Simulation summary

Task: estimate the r2SCAN meta-GGA result for a germanium-for-indium substitution (GeIn) in corundum-type indium oxide (R-3c) (1 of 12 replaced).
Answer: calculated widest band gap in the vicinity of the Fermi level 1.386 eV and calculated E_gap (HOMO-LUMO) 0.000 eV
As measured, undoped In2O3 (corundum (α), R-3c) has an optical gap of 3.7 eV.

Task: estimate the r²SCAN+D4 result for an oxygen-for-nitrogen substitution (ON) (site 1 of 3) in orthorhombic SrSi6N8 (Imm2) (1 of 16 replaced).
Answer: calculated widest band gap in the vicinity of the Fermi level 3.463 eV and calculated E_gap (HOMO-LUMO) 0.000 eV
In the lab, undoped SrSi6N8 (Imm2) shows a band gap of 3.6 eV (powder, diffuse reflectance edge).

Q: What does DFT-LDA give for P substituting for As in GaAs (P3m1) (1 in 18)?
A: The calculated widest band gap in the vicinity of the Fermi level is 0.584 eV and the calculated E_gap (HOMO-LUMO) is 0.584 eV.
Experimentally, undoped GaAs (cubic, F-43m) has a band gap of 1.4 eV (298 K).

Task: estimate the DFT (PBEsol) result for alpha-quartz beryllium fluoride (P3_121).
Answer: calculated widest band gap in the vicinity of the Fermi level 8.123 eV and calculated E_gap (HOMO-LUMO) 8.123 eV

Task: estimate the r²SCAN0 result for a neutral O vacancy (site 2 of 6) in SiCO4 (P2) (36-atom cell).
Answer: calculated widest band gap in the vicinity of the Fermi level 7.881 eV and calculated E_gap (HOMO-LUMO) 7.881 eV

Q: What does rev-vdW-DF2 give for trigonal ZrHfSe4 (P-3m1)?
A: The calculated widest band gap in the vicinity of the Fermi level is 0.220 eV and the calculated E_gap (HOMO-LUMO) is 0.220 eV.

Q: What does PBE+D3(BJ) give for InGa2N3 (P3m1)?
A: The calculated widest band gap in the vicinity of the Fermi level is 0.362 eV and the calculated E_gap (HOMO-LUMO) is 0.362 eV.

Task: estimate the HSE03 result for an isolated sheet of Sc2SeTe2.
Answer: calculated widest band gap in the vicinity of the Fermi level 1.217 eV and calculated E_gap (HOMO-LUMO) 1.217 eV

Q: What does DFT (PBE) give for cristobalite-type boron phosphate (I-4)?
A: The calculated widest band gap in the vicinity of the Fermi level is 7.205 eV and the calculated E_gap (HOMO-LUMO) is 7.205 eV.

Task: estimate the HSE06@PBE result for orthorhombic ZrGe3O8 (Immm).
Answer: calculated widest band gap in the vicinity of the Fermi level 3.371 eV and calculated E_gap (HOMO-LUMO) 3.371 eV

Q: What does HSE03 give for a neutral O interstitial in LiAlO2 (P41212) (32-atom cell)?
A: The calculated widest band gap in the vicinity of the Fermi level is 5.979 eV and the calculated E_gap (HOMO-LUMO) is 5.979 eV.

Task: estimate the PBEsol0 result for a phosphorus-for-carbon substitution (PC) (site 6 of 6) in trigonal GeSi5C6 (P3m1) (1 of 24 replaced).
Answer: calculated widest band gap in the vicinity of the Fermi level 1.724 eV and calculated E_gap (HOMO-LUMO) 0.000 eV

Task: estimate the r2SCAN meta-GGA result for a chlorine-for-fluorine substitution (ClF) in cubic rubidium hexafluorosilicate (Fm-3m) (1 of 24 replaced).
Answer: calculated widest band gap in the vicinity of the Fermi level 6.973 eV and calculated E_gap (HOMO-LUMO) 6.973 eV

Q: What does PBE+D3(BJ) give for a chlorine-for-oxygen substitution (ClO) (next to 1 Al, 1 Cu and 2 In) in monoclinic AlInCu2O4 (C2/m) (Cl doping level: 6.25%)?
A: The calculated widest band gap in the vicinity of the Fermi level is 0.399 eV and the calculated E_gap (HOMO-LUMO) is 0.000 eV.

Task: estimate the HSEsol result for neutral scandium on the gallium site (ScGa) in rhombohedral Sc3GaO6 (R-3) (40 atoms per supercell).
Answer: calculated widest band gap in the vicinity of the Fermi level 5.949 eV and calculated E_gap (HOMO-LUMO) 5.949 eV

Q: What does PBE+D3 give for a selenium-for-arsenic substitution (SeAs) (site 1 of 4) in monoclinic Ga5PAs4 (Cm) (1 of 20 replaced)?
A: The calculated widest band gap in the vicinity of the Fermi level is 0.615 eV and the calculated E_gap (HOMO-LUMO) is 0.000 eV.
Measurements on undoped Ga5PAs4 (alloy, F-43m) find a band gap of 1.62 eV (300 K).